Q: What does r2SCAN meta-GGA give for LiCN (Cmcm)?
A: The V/N is 8.1 Å³/atom.
When LiCN (Pnma) is measured, the volume is 17.69 Å³/atom (diffraction).

Task: estimate the r2SCAN meta-GGA result for the Li-Hg-Pb compound LiHgPb2 (Pmmm).
Answer: V/N 25.6 Å³/atom